Simulation summary

| crystal | space group | method | atomic volume [Å³/atom] | measured |
|---|---|---|---|---|
| Bi12NiO20 | C2, no. 5 | r2SCAN+U | 16.0 | - |
| K2MgF4 | I4/mmm | r²SCAN | 14.7 | - |
| Bi2CsCuS4 | Cmc2_1, no. 36 | r2SCAN+rVV10 | 25.9 | volume 26.35 Å³/atom (diffraction) |
| CaCuMg30O32 | P4/mmm | r²SCAN | 9.4 | - |
| F10RbSc3 | Pmma, no. 51 | r²SCAN | 14.2 | - |
| strontium gallate | P2_1/c, no. 14 | r²SCAN | 14.1 | volume 14.42 Å³/atom (diffraction) |
| praseodymium arsenate | I4_1/a, no. 88 | r²SCAN | 13.0 | - |
| Al4Ga2O10 | Pnnm, no. 58 | r²SCAN | 12.0 | - |
| Ag2FeGeSe4 | Pmn2_1, no. 31 | r²SCAN | 24.8 | - |
| CoO8P2Sr | C2/m, no. 12 | r2SCAN+U | 11.9 | - |
| K8TiAs4 | Fd-3m | r2SCAN+rVV10 | 33.8 | - |
| Cr3Pt | Pm-3n, no. 223 | r²SCAN | 13.9 | volume 13.03 Å³/atom (diffraction) |
| Ba3F10Hf | Cmcm, no. 63 | r²SCAN | 15.8 | - |
| Ag3MnF8 | R-3 | r2SCAN+U | 13.5 | - |
| KNaNbO5Sm | P4/nmm, no. 129 | r²SCAN | 14.8 | - |
| SrHgO2 | R-3m | r²SCAN | 20.2 | SrHgO2 (P3221): volume 20.14 Å³/atom (diffraction) |
| Ag3F7Ge | Cm, no. 8 | r²SCAN | 13.9 | - |
| ScSe2Tl | R-3m, no. 166 | r2SCAN+rVV10 | 25.6 | - |
| indium tantalate | Pnc2, no. 30 | r²SCAN | 12.1 | InTaO4 (P2/c): volume 11.98 Å³/atom (diffraction) |
| Ge2K2O6Zn | C222_1, no. 20 | r²SCAN | 15.4 | - |
| 2H-lanthanum dibromide | - | r2SCAN+rVV10 | 33.5 | volume 33.71 Å³/atom (diffraction) |
| hausmannite (trimanganese tetraoxide) | - | r2SCAN+U | 11.3 | volume 11.22 Å³/atom (diffraction) |
| Ag2O5Si2 | Pbcn, no. 60 | r²SCAN | 14.0 | - |
| Zn2(PO4)(OH) | P-1 | r²SCAN | 10.8 | volume 10.82 Å³/atom (diffraction) |
| ClLaSe | Pnma, no. 62 | r2SCAN+rVV10 | 25.1 | - |
| lead dioxide | Pnma, no. 62 | r²SCAN | 13.3 | PbO2 (P42/mnm): volume 13.88 Å³/atom (diffraction) |
| Al2Cr3CuS8 | R3m, no. 160 | r²SCAN | 17.5 | - |
| BCoF5 | C2/c, no. 15 | r2SCAN+U | 12.8 | - |
| Ge3Sc5 | P6_3/mcm, no. 193 | r²SCAN | 20.1 | - |
| vanadium(III) oxide | Iba2, no. 45 | r2SCAN+U | 10.4 | V2O3 (R-3c): volume 9.91 Å³/atom (diffraction) |
| apatite-type Ba5FO12V3 | - | r²SCAN | 17.7 | - |
| BaMg2S3 | Immm, no. 71 | r²SCAN | 23.1 | - |